Computed values

rock-salt hafnium carbide in No. 225 by MS2 -> K_0 257 GPa [experimental value: bulk modulus 241 GPa (298 K)]
Hg2Cd5S6Te in No. 160 by Stillinger-Weber (force field) -> K_0 61 GPa
BaTaO3 in No. 221 by PET-OMAD-S (machine-learned potential) -> K_0 192 GPa
Sc2AlBiO6 in No. 146 by MACE-MPA-0 (machine-learned potential) -> K_0 155 GPa
anatase titanium dioxide in No. 141 by PET-MAD-S 1.6 (machine-learned potential) -> K_0 182 GPa [experimental value: bulk modulus 179 GPa (anatase, isothermal, high-pressure compression)]
zinc-blende magnesium selenide by GGA-PBEsol -> K_0 48 GPa [experimental value: MgSe (Fm-3m): bulk modulus 62.8 GPa (powder, energy-dispersive X-ray diffraction under pressure)]
LaScSi2O7 in No. 5 by MACE-MPA-0+D3(BJ) (machine-learned potential) -> K_0 136 GPa
Al4TeSe2S in No. 156, at the lattice parameters of Ga4TeSe2S by PBE+D3(BJ) -> K_0 34 GPa
LaAg in No. 221 by r²SCAN -> K_0 55 GPa [experimental value: bulk modulus 48.9 GPa (270 K, from measured elastic constants)]
InGaSe3 in No. 194 by SevenNet-0 (machine-learned potential) -> K_0 54 GPa
double perovskite BYNO by MACE-MPA-0 (machine-learned potential) -> K_0 133 GPa
beta′-MgAg by SevenNet-0 (machine-learned potential) -> K_0 59 GPa [experimental value: bulk modulus 66.2 GPa (single crystal, 250 K, adiabatic)]
PbGeSi2O8 in No. 12 by GGA-PBEsol -> K_0 231 GPa
InGa5Te6 in No. 8 by PET-MAD-S 1.6+D3(BJ) (machine-learned potential) -> K_0 24 GPa
Pb7Sn in No. 156 by GGA-PBEsol -> K_0 31 GPa
LiNbO3-type magnesium metasilicate by rigid-ion Morse (force field) -> K_0 208 GPa [experimental value: MgSiO3 (orthorhombic perovskite (Pbnm), Pnma): bulk modulus 253 GPa (300 K, Brillouin light scattering)]